Calculated properties

La2IrO5 (space group I4/m), -0.8% biaxial strain in the (100) plane by r²SCAN => unit-cell edge length c 5.654 angstrom, crystal density 7.801 g/cm³, avg. NN distance r_NN 2.098 angstrom, minimum distance from Ir to its nearest neighbors 1.926 angstrom, longest Ir–neighbour distance in the first coordination sphere 1.932 angstrom, out-of-plane strain ε_⊥ for the (100) orientation 0.609 %
AlGaPbBr6 (space group R3), +1% uniaxial strain along [11-20] by r2SCAN+D3(BJ) => unit-cell edge length c 22.23 angstrom, crystal density 4.298 g/cm³, avg. NN distance r_NN 2.448 angstrom, minimum distance from Al to its nearest neighbors 2.325 angstrom, longest Al–neighbour distance in the first coordination sphere 2.434 angstrom, average strain perpendicular to the loading direction -0.263 %
L10 AuCu (space group P4/mmm), -3% biaxial strain in the (100) plane by r²SCAN => unit-cell edge length c 3.451 angstrom, crystal density 14.95 g/cm³, avg. NN distance r_NN 2.681 angstrom, minimum distance from Au to its nearest neighbors 2.681 angstrom, longest Au–neighbour distance in the first coordination sphere 3.026 angstrom, out-of-plane strain ε_⊥ for the (100) orientation 5.860 % [measured: unstrained AuCu (tetra-auricupride, P4/mmm): density 15.03 g/cm³; unstrained AuCu (P4/mmm): a = 2.8, c = 3.67 Å (X-ray diffraction)]
Ga2 Se6 Zn3 (space group R3), (10-10)-plane biaxial strain: +2% by r²SCAN => unit-cell edge length c 19.74 angstrom, crystal density 4.968 g/cm³, avg. NN distance r_NN 2.419 angstrom, minimum distance from Ga to its nearest neighbors 2.426 angstrom, longest Ga–neighbour distance in the first coordination sphere 2.471 angstrom, out-of-plane strain ε_⊥ for the (10-10) orientation -1.241 %
Fe1 In1 Sc2 (space group P4/mmm) by GGA-PBEsol (remark: doubtful) => unit-cell edge length c 7.269 angstrom
ordered MgAuAs0.5Sb0.5 (space group P3m1) by GGA-PBEsol (remark: doubtful) => unit-cell edge length c 7.444 angstrom
Ca1 Sb1 (space group P6_3/mmc), (0001)-plane biaxial strain: +3% by r²SCAN (remark: doubtful: the k-mesh, or the interpolation on it, may be too coarse) => unit-cell edge length c 6.424 angstrom, crystal density 3.967 g/cm³, avg. NN distance r_NN 3.241 angstrom, minimum distance from Ca to its nearest neighbors 3.271 angstrom, longest Ca–neighbour distance in the first coordination sphere 3.271 angstrom, out-of-plane strain ε_⊥ for the (0001) orientation -2.144 %
ordered PbCuCrTe0.5S2.5 (space group Pm) by r²SCAN (remark: doubtful: two programs disagree under PBEsol) => unit-cell edge length c 8.525 angstrom
Cl2 F1 La1 (space group R3m), [1-100] axis strained uniaxially by +1.5% by HSE06+D3 (remark: doubtful: the cell may not be fully relaxed) => unit-cell edge length c 19.62 angstrom, average strain perpendicular to the loading direction -0.360 %
carbon dioxide (space group Pnma) by r2SCAN+D3(BJ) => unit-cell edge length c 3.649 angstrom, crystal density 1.738 g/cm³, avg. NN distance r_NN 1.160 angstrom [measured: CO2 (solid, Pa-3): density 1.6 g/cm³ (solid CO2, low temperature)]
Al1 Fe2 Ti1 (space group P4/mmm), (100)-plane biaxial strain: -1.5% by GGA-PBEsol => unit-cell edge length c 5.633 angstrom, crystal density 6.587 g/cm³, avg. NN distance r_NN 2.480 angstrom, minimum distance from Fe to its nearest neighbors 2.478 angstrom, longest Fe–neighbour distance in the first coordination sphere 2.486 angstrom, out-of-plane strain ε_⊥ for the (100) orientation 1.236 %
Y2TiIrSi2 (space group P-4m2) by r²SCAN (remark: doubtful) => unit-cell edge length c 7.309 angstrom
cadmium diarsenide (space group I4_122), (100)-plane biaxial strain: +0.8% by HSE => unit-cell edge length c 4.739 angstrom, crystal density 5.672 g/cm³, avg. NN distance r_NN 2.532 angstrom, minimum distance from As to its nearest neighbors 2.433 angstrom, longest As–neighbour distance in the first coordination sphere 2.736 angstrom, out-of-plane strain ε_⊥ for the (100) orientation -1.006 % [measured: unstrained CdAs2 (I4122): a = 7.95, c = 4.67 Å (powder, X-ray diffraction), density 5.8 g/cm³ (directly measured)]
Hf4 Mo1 Nb4 (space group I4/mmm), [100] axis strained uniaxially by -1.2% by r²SCAN => unit-cell edge length c 3.356 angstrom, crystal density 11.29 g/cm³, avg. NN distance r_NN 2.806 angstrom, minimum distance from Mo to its nearest neighbors 2.817 angstrom, longest Mo–neighbour distance in the first coordination sphere 2.817 angstrom, average strain perpendicular to the loading direction 0.393 %
Ir8 Ru1 (space group I4/mmm), [100] axis strained uniaxially by +1.5% by r²SCAN => unit-cell edge length c 3.824 angstrom, crystal density 21.11 g/cm³, avg. NN distance r_NN 2.699 angstrom, minimum distance from Ru to its nearest neighbors 2.704 angstrom, longest Ru–neighbour distance in the first coordination sphere 2.745 angstrom, average strain perpendicular to the loading direction -0.338 %
Al1 La1 O6 Pt1 (space group P312), (10-10)-plane biaxial strain: -1% by r²SCAN => unit-cell edge length c 5.161 angstrom, crystal density 6.595 g/cm³, avg. NN distance r_NN 1.956 angstrom, minimum distance from La to its nearest neighbors 2.407 angstrom, longest La–neighbour distance in the first coordination sphere 2.429 angstrom, out-of-plane strain ε_⊥ for the (10-10) orientation 0.952 %
ordered In0.6Al0.4P (space group R3m), (11-20)-plane biaxial strain: -3% by r²SCAN => unit-cell edge length c 48.26 angstrom, crystal density 4.057 g/cm³, avg. NN distance r_NN 2.407 angstrom, minimum distance from P to its nearest neighbors 2.315 angstrom, longest P–neighbour distance in the first coordination sphere 2.517 angstrom, out-of-plane strain ε_⊥ for the (11-20) orientation 2.230 %
YRu3Si2 (space group P6/mmm), -2% biaxial strain in the (10-10) plane by r²SCAN => unit-cell edge length c 3.526 angstrom, crystal density 7.929 g/cm³, avg. NN distance r_NN 2.510 angstrom, minimum distance from Si to its nearest neighbors 2.376 angstrom, longest Si–neighbour distance in the first coordination sphere 2.393 angstrom, out-of-plane strain ε_⊥ for the (10-10) orientation 2.038 %
C48H20Cl4 (space group P-1), at a pressure of 4 GPa by r2SCAN+D3(BJ) (remark: doubtful: two programs disagree under rVV10) => unit-cell edge length c 14.38 angstrom [measured: C48H20Cl4 (P-1): a = 4.074, b = 14.151, c = 14.771 Å (single crystal, 200 K, single-crystal X-ray diffraction, on the paper's own axes)]
TiSn4S4Se6 (space group P3m1) by r2SCAN+D3(BJ) (remark: doubtful: two programs disagree under rev-vdW-DF2) => unit-cell edge length c 30.33 angstrom
MgHg3S2Se2 (space group R3m) by GGA-PBEsol (remark: doubtful) => unit-cell edge length c 41.22 angstrom
Ta4Co7Ag (space group R-3m), -2% uniaxial strain along [1-100] by r²SCAN => unit-cell edge length c 24.85 angstrom, crystal density 12.87 g/cm³, avg. NN distance r_NN 2.490 angstrom, minimum distance from Co to its nearest neighbors 2.334 angstrom, longest Co–neighbour distance in the first coordination sphere 2.552 angstrom, average strain perpendicular to the loading direction 0.728 %
NbMo2O6 (space group P42/mnm), +1.5% biaxial strain in the (100) plane by r²SCAN => unit-cell edge length c 8.667 angstrom, crystal density 6.096 g/cm³, avg. NN distance r_NN 1.982 angstrom, minimum distance from O to its nearest neighbors 1.940 angstrom, longest O–neighbour distance in the first coordination sphere 2.132 angstrom, out-of-plane strain ε_⊥ for the (100) orientation -1.871 %
ordered Hg0.6Zn0.4S (space group R3m), (11-20)-plane biaxial strain: +1% by HSE => unit-cell edge length c 50.54 angstrom, crystal density 6.235 g/cm³, avg. NN distance r_NN 2.455 angstrom, minimum distance from S to its nearest neighbors 2.346 angstrom, longest S–neighbour distance in the first coordination sphere 2.552 angstrom, out-of-plane strain ε_⊥ for the (11-20) orientation -0.901 %